## Ta2TiSi3C6 (P3m1)
GGA-PBEsol results
lowest Γ-point phonon frequency excluding acoustic modes (imaginary reported as negative): 45.96 cm-1

## Li2BaGeO4 (I-42m)
r²SCAN results
lowest Γ-point phonon frequency excluding acoustic modes (imaginary reported as negative): 128.5 cm-1
one-third of the trace of the high-frequency dielectric tensor: 3.182
orientationally averaged refractive index in the long-wavelength limit: 1.784
birefringence n_∥ − n_⊥ relative to the optic axis: 0.020

## MgCd2Zn2O5 (R3m)
SevenNet-l3i5 (machine-learned potential) results
lowest Γ-point phonon frequency excluding acoustic modes (imaginary reported as negative): 37.56 cm-1

## 2H-WSe2, [1-100]–[11-20] shear strain: +4.5%
HSE06+D3 results
lowest Γ-point phonon frequency excluding acoustic modes (imaginary reported as negative): 20.12 cm-1

## Hf4SnPN2 (P-6m2)
MACE-MPA-0 (machine-learned potential) results
lowest Γ-point phonon frequency excluding acoustic modes (imaginary reported as negative): 53.76 cm-1

## Cu2CdSiSSe3 (Cm), uniaxially strained by -1.6% along [100]
HSE06 results
lowest Γ-point phonon frequency excluding acoustic modes (imaginary reported as negative): 51.66 cm-1

## TiRh7 (Fm-3m), +2% equibiaxial strain in (001)
HSE06 results
lowest Γ-point phonon frequency excluding acoustic modes (imaginary reported as negative): 111.4 cm-1

## SrSnS2 (P21/m)
GGA-PBEsol results
lowest Γ-point phonon frequency excluding acoustic modes (imaginary reported as negative): 41.46 cm-1

## In3Al2P3As2 (Imm2), +1% biaxial strain in the (001) plane
GFN1-xTB (tight binding) results
lowest Γ-point phonon frequency excluding acoustic modes (imaginary reported as negative): 26.47 cm-1

## Au2Al (C2/m)
GGA-PBEsol results
lowest Γ-point phonon frequency excluding acoustic modes (imaginary reported as negative): 56.50 cm-1

## hcp Cd (P63/mmc), uniaxially strained by -1.5% along [11-20]
GGA-PBEsol results
lowest Γ-point phonon frequency excluding acoustic modes (imaginary reported as negative): 38.70 cm-1
electron-phonon coupling parameter: 0.411
electron mean free path λ (300 K): 16.33 nm
experiment: unstrained Cd (P63/mmc): electron–phonon coupling constant = 0.38 (by McMillan's formula, inverted McMillan formula from Tc and the Debye temperature)

## RbSnAlF6 (P1)
GGA-PBEsol results
lowest Γ-point phonon frequency excluding acoustic modes (imaginary reported as negative): 53.04 cm-1
one-third of the trace of the high-frequency dielectric tensor: 2.466
orientationally averaged refractive index in the long-wavelength limit: 1.570

## Ru5Ge (P-3m1), on the lattice of Fe5Ge
GGA-PBEsol results
lowest Γ-point phonon frequency excluding acoustic modes (imaginary reported as negative): -123.3 cm-1

## Y4Bi3Sb (Cmmm)
r²SCAN results
lowest Γ-point phonon frequency excluding acoustic modes (imaginary reported as negative): 54.28 cm-1

## CsKSbH (P3m1)
r²SCAN results
lowest Γ-point phonon frequency excluding acoustic modes (imaginary reported as negative): 35.91 cm-1

## KHI2 (I4/mcm)
r²SCAN results
lowest Γ-point phonon frequency excluding acoustic modes (imaginary reported as negative): 28.91 cm-1
one-third of the trace of the high-frequency dielectric tensor: 3.325
orientationally averaged refractive index in the long-wavelength limit: 1.823
birefringence n_∥ − n_⊥ relative to the optic axis: -0.267